Task: estimate the DFT (r2SCAN) result for the (11-20) facet of BeZn2S2Se [No. 156] (7.5 Å thick film).
Answer: surface energy 0.38 J/m²

Q: What does hybrid DFT (HSE06) give for TiGe3O8 [P3m1] (remark: doubtful: it includes the strain energy of another functional's geometry)?
A: The energy of mixing from TiO2 and GeO2 in the P63/mmc structure is -24.01 meV/atom.

Task: estimate the DFT-LDA result for the (100) facet of Fe3Co [No. 51] (5.9 Å thick film).
Answer: density of states within about 0.2 eV of the Fermi level 0.952 states/eV per atom, spin polarisation near the Fermi level -42.78 % and largest spin moment on one atom 2.729 μB

Task: estimate the PW91 result for the (001) facet of LiAlO2 [No. 92] (7.9 Å thick film).
Answer: calculated band gap 3.75 eV

Task: estimate the hybrid DFT (HSE06) result for a neutral sulfur interstitial in ordered AlSe0.5S0.5 [No. 187] (72-atom simulation cell).
Answer: calculated widest gap near the Fermi level 1.927 eV and calculated gap between filled and empty levels 1.927 eV

Q: What does DFT (PBE) give for the (100) facet of InGa2As3 [No. 119] (8.3 Å thick film)?
A: The surface energy is 0.51 J/m².

Q: What does PBE+D3(BJ) give for Bi3Sb3Se4Te5 [No. 1]?
A: The lattice constant a is 4.212 Å, the lattice constant b is 10.17 Å and the lattice constant c is 11.17 Å.

Q: What does optB86b-vdW give for a (110)-oriented film of MnCo2Si (~8 Å thick, outermost Co replaced by Rh)?
A: The density of states within about 0.2 eV of the Fermi level is 0.554 states/eV per atom, the spin polarisation near the Fermi level is 10.33 % and the largest spin moment on one atom is 3.556 μB.

Q: What does DFT (r2SCAN) give for the (001) facet of InCl [No. 63] (11.2 Å thick film)?
A: The mean distance to the nearest neighbour is 2.801 Å, the distance between the film's outermost nuclei is 8.645 Å and the shortest distance between two atoms is 2.708 Å.

Task: estimate the DFT-LDA result for Cs2PtClF5 [No. 107].
Answer: formation energy -2.44 eV per atom

Task: estimate the PBE+D4 result for the (11-20) facet of LuAlO3 [No. 161] (10.5 Å thick film).
Answer: electron affinity 2.52 eV

Task: estimate the PET-MAD-S 1.6 (machine-learned potential) result for PtAuMg6 [P-6m2].
Answer: volume 18.3 Å³ per atom

Task: estimate the DFT (PBEsol) result for a neutral In vacancy (site 3 of 3) in In5AlSb6 [Pmm2] (24-atom cell, from the pure elements) (remark: doubtful).
Answer: formation energy 2.12 eV

Task: estimate the DFT-LDA result for H5As3O10 [No. 2].
Answer: volume 9.6 Å³ per atom
When it is measured, the volume is 10.29 Å³/atom (diffraction).

Task: estimate the rev-vdW-DF2 result for Hf3SSe2Te3 [No. 156].
Answer: density of states within about 0.4 eV of the Fermi level 0.258 states/eV per atom

Q: What does WC give for the (001) facet of rock-salt YN (9.8 Å thick film)?
A: The electron affinity is 2.73 eV.

Task: estimate the MACE-MPA-0 (machine-learned potential) result for the (110) facet of rock-salt SnAs [No. 225] (8.1 Å thick film).
Answer: surface energy 0.36 J/m²

Task: estimate the DFT (PBE) result for the (001) surface of Zn2Te3O8 [C2/c] (17.3 Å film).
Answer: ionization energy 5.80 eV

Q: What does DFT-LDA give for a neutral gallium interstitial in GaAl2Sb2As [No. 156] (24-atom simulation cell) (remark: doubtful)?
A: The net spin moment of the cell is 0.000 μB and the largest spin moment on one atom is 0.000 μB.

Q: What does DFT (PBE) give for a 2D sheet of Zn2PI (remark: doubtful)?
A: The ionization energy is 4.47 eV.

Q: What does DFT (PBEsol) give for HfThSi2O8 [I-4m2]?
A: The electron effective mass is 1.70 electron masses.

Q: What does HSE06@PBE give for the (100) surface of HfZrO4 [Pmmn] (3.6 Å film)?
A: The calculated smallest direct gap is 5.564 eV.

Task: estimate the DFT (PBEsol) result for the (001) surface of Mo4GaS8 [F-43m] (9.7 Å film).
Answer: magnetic moment 0.04 μB per atom

Q: What does DFT (r2SCAN) give for a lead atom occupying an indium lattice site (site 1 of 3) in ordered In0.6Ga0.4As0.2Sb0.8 [No. 160] (doped with 16.7% lead)?
A: The density of states within about 0.4 eV of the Fermi level is 0.166 states/eV per atom.

Task: estimate the DFT (r2SCAN) result for ZrTa3Si2Ge2 [Fmmm].
Answer: calculated band gap 0.00 eV

Task: estimate the PBE0@PBE result for 6H-ZnS.
Answer: calculated widest gap near the Fermi level 3.959 eV and calculated gap between filled and empty levels 3.959 eV
Experiment gives it a band gap of 3.84 eV (6H).

Q: What does PET-OMAD-S (machine-learned potential) give for CaPbS2 [No. 166]?
A: The formation energy is -1.36 eV per atom.

Task: estimate the DFT (PBEsol) result for a sheet of InGaSeTe.
Answer: mean in-plane Young's modulus of the sheet 50.50 N/m

Task: estimate the DFT (PBEsol) result for the (11-20) facet of CoPtCu [No. 156] (6.6 Å thick film).
Answer: surface energy 2.19 J/m²

Task: estimate the DFT (PBEsol) result for the (010) facet of CoNiCu [No. 44] (8.8 Å thick film).
Answer: surface energy 2.41 J/m²

Task: estimate the DFT-LDA result for a (010)-oriented film of InPb (roughly 10 Å in thickness, a {110} face of the cubic parent, outermost indium substituted with magnesium) (remark: doubtful).
Answer: density of states within about 0.2 eV of the Fermi level 0.529 states/eV per atom

Task: estimate the DFT (PBEsol) result for a chromium atom occupying a manganese lattice site (site 1 of 2) in Mn2Pt2SnSb [No. 160] (doped with 12.5% chromium).
Answer: density of states within about 0.4 eV of the Fermi level 0.445 states/eV per atom, spin polarisation near the Fermi level 26.89 %, net spin moment of the cell 28.47 μB and largest spin moment on one atom 3.681 μB